DFT results

PBEsol run on Ga2Al3O8 [#12], -2% (010) biaxial strain (remark: without LO-TO splitting) finished: top optical phonon = 785 cm-1
MACE-MPA-0 (machine-learned potential) run on rhombohedral BiFeO3 [#161], under biaxial strain of -3% in the (0001) plane, other dimensions fixed (remark: without LO-TO splitting) finished: top optical phonon = 474 cm-1; vs lab value: unstrained BiFeO3 (rhombohedral R3c): highest zone-centre phonon = 525 cm⁻¹ (bulk sample, E mode, Raman spectroscopy)
PBEsol run on ordered AlAs0.5Sb0.5 [#166] (remark: without LO-TO splitting) finished: top optical phonon = 297 cm-1
PET-OMat-S (machine-learned potential) run on In2AlN2P [#156] (remark: without LO-TO splitting) finished: top optical phonon = 706 cm-1
HSE06 run on MgSc3Ag2 [#123] (remark: without LO-TO splitting) finished: top optical phonon = 259 cm-1
PBEsol run on CuAlSe2 [P42/m], +0.75% biaxial strain in the (001) plane (remark: without LO-TO splitting) finished: top optical phonon = 427 cm-1
PBEsol run on RuPtAgAl3 [#38] (remark: without LO-TO splitting) finished: top optical phonon = 373 cm-1
HSE06 run on TiNi5 [#65] (remark: without LO-TO splitting) finished: top optical phonon = 277 cm-1
HISS run on TiPtAl [#194] (remark: without LO-TO splitting) finished: top optical phonon = 347 cm-1
PET-MAD-S 1.6 (machine-learned potential) run on Na3PSe4 [#31] (remark: without LO-TO splitting) finished: top optical phonon = 433 cm-1
PET-OMAD-S+D3(BJ) (machine-learned potential) run on Ga2SiTe [#122] (remark: without LO-TO splitting) finished: top optical phonon = 414 cm-1
PBEsol run on Ca3GaAsO3 [#194] (remark: without LO-TO splitting) finished: top optical phonon = 834 cm-1
r2SCAN run on GaAlAs2 [Pmm2] (remark: without LO-TO splitting) finished: top optical phonon = 377 cm-1
PBEsol run on spinel Ge3N4, -1% axial strain in the [001] direction (remark: without LO-TO splitting) finished: top optical phonon = 831 cm-1; vs lab value: unstrained Ge3N4 (Fd-3m): highest zone-centre phonon = 854 cm⁻¹ (polycrystal, Raman)
r2SCAN run on ZrNb3C3 [#160], at a pressure of 3 GPa (remark: without LO-TO splitting) finished: top optical phonon = 662 cm-1
r2SCAN run on Cu3AsTe4 [#121] (remark: without LO-TO splitting) finished: top optical phonon = 193 cm-1
PET-OMat-S (machine-learned potential) run on MgHf2Au3 [#123], at a pressure of 10 GPa (remark: without LO-TO splitting) finished: top optical phonon = 275 cm-1
r2SCAN run on stannite Cu2CdSnSe4 [I-42m], -2.4% biaxial strain in the (100) plane (remark: without LO-TO splitting) finished: top optical phonon = 233 cm-1
PET-OMAD-S (machine-learned potential) run on In3Ga2AlAs6 [C222] (remark: without LO-TO splitting) finished: top optical phonon = 331 cm-1
SevenNet-0+D3(BJ) (machine-learned potential) run on AcScSeO6 [#149] (remark: without LO-TO splitting) finished: top optical phonon = 634 cm-1
r2SCAN run on AgSnGaF6 [#149] (remark: without LO-TO splitting) finished: top optical phonon = 512 cm-1
PET-OMAD-S (machine-learned potential) run on ordered W0.75Mo0.25Ta2 [#71] (remark: without LO-TO splitting) finished: top optical phonon = 215 cm-1
MACE-MPA-0 (machine-learned potential) run on Ba2MgAu [#156] (remark: without LO-TO splitting) finished: top optical phonon = 190 cm-1
PBEsol run on Fe4BiAs [#74] (remark: without LO-TO splitting) finished: top optical phonon = 298 cm-1